With DFT (r2SCAN), we obtain for FeS (iron(II) sulfide) (space group P-6m2) (remark: not the ground state; doubtful) a stiffness matrix element C44 of 26.16 GPa, a Voigt-Reuss-Hill Poisson ratio ν_VRH of 0.308, an aggregate compressional wave velocity VP of 5.620 km/s, a transverse acoustic velocity vT in polycrystalline form of 2.959 km/s and a Debye temperature ΘD from the average sound velocity of 397.6 K. As measured, FeS (tetragonal anti-PbO type, P4/nmm) has a Debye temperature of 257 K (single crystal, calorimetric, relaxation calorimetry).

With evGW@r²SCAN, we obtain for Cd4SSe2Te (space group Amm2) a theoretical band gap of 1.22 eV.

With DFT-PBEsol, we obtain for SrCdS2O8 (space group R-3) (at the lattice parameters of SrMgS2O8) a theoretical minimum direct band gap of 5.012 eV.

With DFT (r2SCAN), we obtain for BaPdF5 (space group Immm) (under biaxial strain of -0.5% in the (001) plane) a first-shell Ba bond distance (max.) of 2.584 Å and a strain along the (001) plane normal of 0.073 %.

With rev-vdW-DF2, we obtain for HfMoPtS6 (space group P3m1) a D(E) averaged from about 0.2 eV below to about 0.2 eV above EF of 0.191 states/eV per atom.

With DFT (r2SCAN), we obtain for Sr2CdGeN (space group P21/m) a theoretical band gap of 0.00 eV.

Calculations on C6H3F3 (space group C2/c) (at p = 3 GPa) with HSE12 yield an electron effective mass m* of 2.37 mₑ.

Calculations on Ti4O5 (space group I4/m) (uniaxial strain ε = +3% along [001]) with hybrid DFT (HSE06) yield a theoretical band gap of 0.00 eV.

Calculations on WReS2Se2 (space group P3m1) with rev-vdW-DF2 yield a ΔHf of -0.49 eV per atom.

With hybrid DFT (HSE06), we obtain for TaVSn2Se8 (space group P-1) (remark: doubtful: it includes the strain energy of another functional's geometry) a ΔHf of -0.64 eV per atom.

Calculations on Mg2Sc2Hf (space group I4/mmm) (at the lattice parameters of Mg2Sc2Ti) with DFT-PBEsol yield a D(E) averaged from about 0.2 eV below to about 0.2 eV above EF of 0.858 states/eV per atom.

With PET-OMat-S (machine-learned potential), we obtain for ZrHfCu (space group P4/mmm) a frequency of the lowest Γ-point optical mode (negative values denote imaginary frequencies) of 62.15 cm^-1.

With DFT-PBEsol, we obtain for Y2Co3RuGe4 (space group P-4m2) a Debye temperature ΘD from the average sound velocity of 379.9 K.

Calculations on CuAu-type copper indium sulfide with DFT (LDA) yield a theoretical band gap of 0.00 eV. Measurements on CuInS2 (chalcopyrite, I-42d) find a band gap of 1.53 eV (300 K).

Calculations on TaRh (space group Pnma) with r²SCAN-L (remark: doubtful: it includes the strain energy of another functional's geometry) yield a relative energy E_rel (reference: Pmma structure) of 44.18 meV per atom.

With hybrid DFT (HSE06), we obtain for Sr2Ag2NiO2Se2 (space group I4/mmm) (remark: doubtful) a theoretical band gap of 0.53 eV.

With SG4, we obtain for C28H16S2 (space group P21/c) (at p = 4.5 GPa) a theoretical band gap of 1.37 eV.

Calculations on Sr2InBi5 (space group I4/mmm) (started as I4/mmm) with DFT (r2SCAN) yield a D(E) averaged from about 0.2 eV below to about 0.2 eV above EF of 0.549 states/eV per atom.

With PET-OMat-S (machine-learned potential), we obtain for TiMo3V2N6 (space group P3m1) a bulk modulus of 320 GPa.

With DFT-PBEsol, we obtain for UIr3B2 (space group P6/mmm) (uniaxial strain ε = +1% along [0001]) a cell length a of 5.371 Å, a c of 3.174 Å, a crystallographic density Dx of 17.51 g/cm^3, an avg. NN distance rNN of 2.366 Å, a shortest bond length from U to its first coordination sphere of 3.101 Å and a first-shell U bond distance (max.) of 3.174 Å. When unstrained UIr3B2 (CeCo3B2 type, P6/mmm) is measured, a = 5.369, c = 3.181 Å.

Calculations on MoWO6 (space group P4mm) (-2.4% uniaxial strain along [110], other dimensions held) with DFT (r2SCAN) yield a uniaxial stress (+ tensile, − compressive) of -12.92 GPa.

Calculations on Cd2HgS3 (space group Imm2) with GAM yield a ΔHf of -0.36 eV per atom.

Calculations on SrHgAs (space group P-6m2) with DFT-PBEsol yield a ΔHf of -0.62 eV per atom.

With MS0, we obtain for Pd4In3Sn2Sb (space group P3m1) a theoretical band gap of 0.00 eV.